Calculated properties

| Crystal | Symmetry | expt. | Theory | Volume per atom [Å³ per atom] |
|---|---|---|---|---|
| aluminium arsenide | I4/mmm, #139 | AlAs (F-43m): volume 22.67 Å³/atom (diffraction) | DFT (PBEsol) | 18 |